First-principles data

Within r2SCAN, ordered Sn0.25Si0.75 (R-3m) is found to have a V/N of 23.5 Å³/atom.

Zr5Te (Cmmm) (at 8 gigapascals) was studied in HSE06, where its V/N equals 20.9 Å³/atom.

Within rigid-ion Morse (force field), Al2SrO4 (Fd-3m) is found to have a V/N of 11.7 Å³/atom. In experiments on Al2SrO4 (P21), the volume is 13.71 Å³/atom (diffraction).

AlCuRu2 (Fm-3m) was studied in HSE06, where its V/N equals 12.9 Å³/atom.

white tin (Sn) (+3% [110] uniaxial strain) was studied in PBEsol, where its V/N equals 27.1 Å³/atom. In the lab, unstrained Sn (I41/amd) shows a volume of 27.06 Å³/atom (298 K, diffraction).

SnTi2O6 (P-31m) was studied in MACE-MPA-0 (machine-learned potential), where its V/N equals 11.2 Å³/atom.

Within Stillinger-Weber (force field), ordered Hg0.25Zn0.75Se (Amm2) is found to have a V/N of 24.0 Å³/atom.

Within PBEsol, SnCu3 (Pm-3m) is found to have a V/N of 13.8 Å³/atom. In experiments on SnCu3 (Cmcm), the volume is 14.29 Å³/atom (293 K, diffraction).

NiMgO2 (Pmmm) was studied in r2SCAN, where its V/N equals 9.1 Å³/atom.

Within r2SCAN+rVV10, Ag2PdNiO4 (P2/m) ((001) plane strained biaxially by +2%) is found to have a V/N of 12.6 Å³/atom.

TiZrGeS6 (P3m1) was studied in rVV10, where its V/N equals 20.9 Å³/atom.

Al3In2ZnY3 (P-62m) was studied in LDA, where its V/N equals 20.9 Å³/atom.

PtCu2Ga (P4/mmm) was studied in r2SCAN, where its V/N equals 13.1 Å³/atom.

CaBaH2N2 (I4_1md) was studied in r2SCAN, where its V/N equals 14.7 Å³/atom.

In3Al2P2Sb3 (R3m) (-1.5% biaxial strain in the (0001) plane) was studied in SevenNet-0 (machine-learned potential), where its V/N equals 29.4 Å³/atom.

Within r2SCAN, marcasite-type OsP2 is found to have a V/N of 14.8 Å³/atom. In the lab, it shows a volume of 14.45 Å³/atom (120 K, diffraction).

Within HSE06, AlGa3N2Sb2 (Cm) is found to have a V/N of 20.1 Å³/atom.

Within PBEsol, NiSrTeO6 (P312) ((0001) plane strained biaxially by +3.6%) is found to have a V/N of 13.6 Å³/atom.

Within r2SCAN, GaIn2P3 (I-4m2) ((001) plane strained biaxially by -0.75%) is found to have a V/N of 23.6 Å³/atom.

V5Ge (Cmmm) (at 5 gigapascals) was studied in HSE06, where its V/N equals 12.8 Å³/atom.

ordered Sn0.5Si0.5O2 (I-4) (at 7.5 gigapascals) was studied in r2SCAN, where its V/N equals 12.7 Å³/atom.

VTaSi2Sb2 (P4mm) was studied in HSE06, where its V/N equals 17.0 Å³/atom.

Pb3GaIn2Zn2Sr2 (C2) was studied in PBEsol, where its V/N equals 26.8 Å³/atom.

wurtz-stannite CdAg2SiS4 was studied in PBEsol, where its V/N equals 21.5 Å³/atom.

Within r2SCAN, BiInCdSe (R3m) is found to have a V/N of 33.8 Å³/atom.

AlInO3 (Cmc2_1) was studied in SevenNet-l3i5+D3(BJ) (machine-learned potential), where its V/N equals 12.3 Å³/atom.

PdZrSi (P-62m) was studied in PBEsol, where its V/N equals 16.1 Å³/atom.

NbTa2AsP2 (Amm2) was studied in PBEsol, where its V/N equals 16.0 Å³/atom.

Within r2SCAN, Na2Rb2SeTe (P4mm) is found to have a V/N of 34.3 Å³/atom.

MoVF6 (R-3) (+2.25% [11-20] uniaxial strain) was studied in LDA+U, where its V/N equals 12.1 Å³/atom.

Within WC, Al3B2As5 (Imm2) is found to have a V/N of 18.9 Å³/atom.

Within r2SCAN, ordered In0.8Ga0.2N (Imm2) is found to have a V/N of 14.7 Å³/atom.